formula	symmetry	case	functional	remark	result	expt.
InSbSTe₂	-	nanosheet, in the BiSbSTe₂ lattice	HSEsol	doubtful	VBM depth below vacuum 6.03 eV	-
rhombohedral Ga₄PAsSb₂	R3m	in the Al₄PAsSb₂ lattice	LDA	-	density of electronic states g(E) within roughly 0.2 eV on either side of the Fermi level 0.035 states/eV per atom	-
AlB5N6	P-62m	+3% uniaxial strain along [1-100]	r2SCAN	doubtful	electron band mass 0.72 m_0	-
rhombohedral YLuAl₂O₆	R3	in the LuBiAl₂O₆ lattice	HSE06@PBE	-	computed band gap 6.74 eV	-
orthorhombic Be₃ZnO₄	Amm2	uniaxial ε_[010] = +2.25%, ε⊥ = 0	GW (G0W0@PBE)	-	computed Eg (direct) 5.795 eV	-
hexagonal Sc₂CO	P-6m2	-	PBE	-	volume 14.2 Å³ per atom	-
tetragonal SrCaZr₂O₆	I-42m	-	PBEsol	-	computed Eg (direct) 3.766 eV	-
ScGaO3	R32	-	SevenNet-l3i5 (machine-learned potential)	-	isotropic shear modulus μ (Hill approximation) 74.54 GPa; Young's modulus (Voigt–Reuss–Hill average) 196.7 GPa; C11 310.8 GPa; C12 148.5 GPa; C13 116.4 GPa; C33 261.3 GPa	-
orthorhombic BaCaNb₂O₆	Amm2	-	revPBE	-	density of electronic states g(E) within roughly 0.2 eV on either side of the Fermi level 0.271 states/eV per atom	-
tetragonal SnGe	I-4m2	uniaxially strained by +1% along [110]	PBEsol	-	DOS at EF 0.439 states/eV per atom; mean magnitude of the group velocity on the Fermi surface 12.75 10⁵ m/s; E_strain 0.836 meV atom⁻¹; applied uniaxial stress (σ > 0 for tension) 1.152 GPa	-
3R-MoSSe	-	under biaxial strain of -3% in the (0001) plane, other dimensions fixed	HSE06@PBE	-	computed band gap 1.10 eV	MoSSe (P3m1): band gap = 1.96 eV (film, 1 layer, 13 K, scanning tunnelling spectroscopy)
rock-salt ScN	Fm-3m	-	LDA	-	Poisson's ratio (Voigt–Reuss–Hill average) 0.190; aggregate compressional wave velocity VP 10.00 km s⁻¹; S-wave velocity of the polycrystalline material 6.185 km s⁻¹; Debye temperature derived from elastic moduli 916.6 K	Debye temperature = 721 K
Hg2Mn2N	Cmmm	-	TPSS	-	net magnetic moment μ 0.00 μ_B/atom	-
NiAs-type CrTe	P6₃/mmc	+2% (0001) biaxial strain	PBE	not the ground state	net magnetic moment μ 0.00 μ_B/atom	unstrained CrTe (P63/mmc): saturation moment per atom = 1.2 μB
rhombohedral ZnSiN₂	R3m	-	PBE	-	a 3.089 Å; lattice constant c 15.67 Å; theoretical density 4.673 g/cm^3; mean distance to the closest neighbouring atom 1.793 Å	-
hexagonal Ca₂H₃AsO₆	P-62m	-	r2SCAN	without LO-TO splitting	top zone-centre optical mode 3865 cm^-1	-